{"formula": "MnFe2Al", "sg": "No. 123", "xc": "PET-OMat-S (machine-learned potential)", "bulk modulus K [GPa]": 102}
{"formula": "alpha-MoB2", "sg": "P6/mmm", "experimental value": "volume 8.14 Å³/atom (diffraction)", "xc": "WC", "cell volume per atom [Å³ per atom]": 8.7}
{"formula": "VPt2Ge", "sg": "No. 139", "xc": "PET-OMat-S (machine-learned potential)", "remark": "not the ground state", "lowest zone-centre optic mode frequency (negative when imaginary) [1/cm]": 76.34}
{"formula": "RbCaVI2Cl4", "sg": "No. 5", "case": "↑↓↑↓ spin stacking of (110) planes", "xc": "WC", "remark": "doubtful: it includes the strain energy of another functional's geometry", "ΔE with respect to the FM-initialized state [meV per V atom]": 3.99}
{"formula": "Fe5Si", "sg": "C2/m", "case": "no spin", "xc": "DFT-r2SCAN", "cell volume per atom [Å³ per atom]": 10.2}
{"formula": "CdBe4S3Te2", "sg": "No. 44", "case": "[001], [100] shear strain component = +1.12%", "xc": "M06-SX", "calculated minimum direct band gap [eV]": 2.206}
{"formula": "FeCo2Pb", "sg": "No. 225", "xc": "SevenNet-0 (machine-learned potential)", "bulk modulus K [GPa]": 163}
{"formula": "HfNb5MoN7", "sg": "No. 107", "xc": "DFT-PBEsol", "cell volume per atom [Å³ per atom]": 10.6}
{"formula": "FeSbTe", "sg": "No. 14", "case": "+2.25% uniaxial strain parallel to [100]", "xc": "AM05", "calculated bandgap energy [eV]": 0.41}
{"formula": "Ge5S7", "sg": "C2/m", "xc": "MACE-MPA-0 (machine-learned potential)", "lowest zone-centre optic mode frequency (negative when imaginary) [1/cm]": -90.83}
{"formula": "MnBSbO", "sg": "No. 26", "xc": "DFT-r2SCAN", "remark": "doubtful: it includes the strain energy of another functional's geometry", "ΔHf [eV per atom]": -0.67}
{"formula": "Ni3Co7", "sg": "No. 12", "case": "using the Ni3Cu7 cell parameters", "xc": "SOGGA11", "net spin moment [μ_B/atom]": 1.34}
{"formula": "ordered CrZr0.5Ti0.5N2", "sg": "No. 12", "case": "UUD spin structure", "xc": "DFT-r2SCAN", "density of states within about 0.4 eV of the Fermi energy [states/eV per atom]": 0.456, "spin polarization near the Fermi level [%]": -20.02, "maximum spin magnetic moment on a single atom [Bohr magnetons]": 2.694, "E − E(FM start) [meV per Cr atom]": 217.2}
{"formula": "PbVO3", "sg": "P21/m", "experimental value": "PbVO3 (P4mm): volume 13.49 Å³/atom (293 K, diffraction)", "xc": "DFT-PBEsol", "cell volume per atom [Å³ per atom]": 14.7}
{"formula": "AgAuZnSiS4", "sg": "No. 82", "case": "+2% biaxial strain in (001), no Poisson relaxation", "xc": "optB88-vdW", "electron band mass [mₑ]": 0.16}
{"formula": "Sc4InSnC2", "sg": "No. 187", "xc": "r²SCAN+SOC", "ΔHf [eV per atom]": -0.78}
{"formula": "YScOS2", "sg": "No. 129", "case": "using the LaScOS2 cell parameters", "xc": "DFT-HSE06", "calculated minimum direct band gap [eV]": 1.160}
{"formula": "Pt2Mo-type VNi2", "sg": "No. 71", "xc": "BEEF-vdW", "density of states within about 0.2 eV of the Fermi energy [states/eV per atom]": 0.930, "average electron speed at the Fermi level [10⁵ m/s]": 3.282}
{"formula": "Mo7RhNi2", "sg": "No. 156", "xc": "DFT-HSE06", "cell volume per atom [Å³ per atom]": 14.4}
{"formula": "PdCoFe4", "sg": "No. 123", "xc": "SevenNet-l3i5 (machine-learned potential)", "remark": "doubtful: it relaxed to a cell whose proportions differ from the given one's by over 8%", "lowest zone-centre optic mode frequency (negative when imaginary) [1/cm]": 106.7}
{"formula": "Cs2CaZn2S4", "sg": "No. 12", "xc": "r²SCAN+D3(BJ)-ATM", "remark": "doubtful", "electron band mass [mₑ]": 0.32}
{"formula": "MgMn5Se6", "sg": "No. 189", "xc": "DFT-r2SCAN", "cell volume per atom [Å³ per atom]": 24.4}
{"formula": "UCoSb2", "sg": "No. 129", "xc": "PET-OMat-S (machine-learned potential)", "remark": "not the ground state", "ΔHf [eV per atom]": -0.28}
{"formula": "Cu2MnGa", "sg": "No. 225", "case": "tetrahedral spin order", "xc": "DFT-PBEsol", "calculated bandgap energy [eV]": 0.00}
{"formula": "V5Rh6Ni", "sg": "No. 71", "case": "-2% uniaxial strain parallel to [100]", "xc": "DFT-PBEsol", "density of states within about 0.4 eV of the Fermi energy [states/eV per atom]": 0.998, "E_strain [meV per atom]": 2.974, "axial stress under uniaxial loading (tensile positive) [GPa]": -3.571}
{"formula": "Ta3Mn8Mg", "sg": "No. 156", "case": "using the Ta3Mn8Zn cell parameters", "xc": "DFT-r2SCAN", "net spin moment [μ_B/atom]": 0.56}
{"formula": "ordered Ga0.25Sc0.25Al0.5N", "sg": "No. 119", "xc": "optB88-vdW", "ΔHf [eV per atom]": -1.44}
{"formula": "MnOsCo6Ga4", "sg": "I4/mmm", "xc": "PBEsol+DMFT", "largest screened d-shell local moment in the paramagnetic phase [Bohr magnetons]": 1.833, "max. d-shell μ_inst [Bohr magnetons]": 2.644, "quasi-particle mass in units of the bare band mass": 2.189}
{"formula": "NaLi2MoO4", "sg": "No. 121", "xc": "DFT-r2SCAN", "net spin moment [μ_B/atom]": 0.12}
{"formula": "La2Si2O7 (lanthanum disilicate)", "sg": "No. 12", "case": "at a pressure of 10 GPa", "experimental value": "La2Si2O7 (phase not stated) at ambient pressure: refractive index 1.752 (at 589 nm, least principal value)", "xc": "TASK", "energy at which optical absorption first reaches 10 per micrometre [eV]": 7.093, "reflectance (589 nm) [%]": 6.996, "refractive index at 589 nm": 1.719, "imaginary refractive index (589 nm)": 0.000, "refractive index at 193 nm": 1.968, "imaginary refractive index (193 nm)": 0.000}
{"formula": "SrAg2GeS3Se", "sg": "No. 4", "xc": "TPSS", "direction-averaged hole mass mh (harmonic mean) [mₑ]": 0.441}
{"formula": "Co3AgCu4", "sg": "Cm", "case": "+1.12% shear strain between [100] and [010]", "xc": "DFT-r2SCAN", "mean NN distance [Å]": 2.449, "smallest first-neighbour distance of cobalt [Å]": 2.346, "longest Co bond length in the first coordination shell [Å]": 2.794}